Calculated properties

| Crystal | Space group | System | Theory | Remark | Result | measured |
|---|---|---|---|---|---|---|
| Cu6MoO8 | Pm-3 | - | SevenNet-0 (machine-learned potential) | - | V/N 11.3 Å3/atom | - |
| Ni2PdMoGe2 | P4mm | shear strain of +1.8% between the [110] and [001] directions | rMS-RPBEl | - | D(E) averaged from about 0.2 eV below to about 0.2 eV above E_F 0.826 states/eV per atom | - |
| BiIn | Fm-3m | - | hybrid DFT (HSE06) | - | V/N 30.5 Å3/atom | BiIn (P4/nmm): volume 29.88 Å³/atom (diffraction) |
| GaTi3C | Pm-3m | under biaxial strain of -3% in the (001) plane | DFT (PBEsol) | - | V/N 13.3 Å3/atom | - |
| Zn2PdAgTi8 | I4/mmm | +1% axial strain along [001] at fixed cross-section | hybrid DFT (HSE06) | - | D(E) averaged from about 0.4 eV below to about 0.4 eV above E_F 0.436 states/eV per atom | - |
| RhGe2 | Fm-3m | - | AM05 | - | incompressibility 142 GPa | - |
| Sn4SbAs2 | P1 | - | PET-OMat-S (machine-learned potential) | doubtful: it relaxed to a cell whose proportions differ from the given one's by over 8% | G_Hill 10.37 GPa; aggregate Young's modulus Y (VRH) 28.17 GPa; highest Gamma-point phonon wavenumber of the calculated cell 191.0 cm-1; configurational energy (I-42m ordering taken as zero) 6.981 meV per atom; isotropic Poisson ratio (VRH) 0.359; longitudinal wave speed c_L in a polycrystal 2.906 km/s | - |
| YFeIrSi2 | I-4m2 | - | MN12-L | - | D(E) averaged from about 0.2 eV below to about 0.2 eV above E_F 0.392 states/eV per atom | - |
| CuSr2F6 | Cmce | +0.5% [100] uniaxial strain | DFT (PBEsol) | - | magnetic moment per atom 0.11 Bohr magnetons per atom | - |
| LuInOSe2 | P4/nmm | - | PBEsol+D3(BJ) | - | V/N 19.9 Å3/atom | - |
| AlAgCo2 | P4/mmm | - | DFT (r2SCAN) | doubtful: it includes the strain energy of another functional's geometry | ΔE_f 0.10 eV/atom | - |
| PtRuTa2 | Cmmm | - | DFT (r2SCAN) | - | a-axis lattice constant 7.565 angstrom; lattice parameter b 8.129 angstrom; cell parameter along the c axis 4.173 angstrom; ρ 17.03 g/cc; average nearest-neighbour interatomic distance 2.729 angstrom; shortest Pt nearest-neighbour distance 2.776 angstrom | - |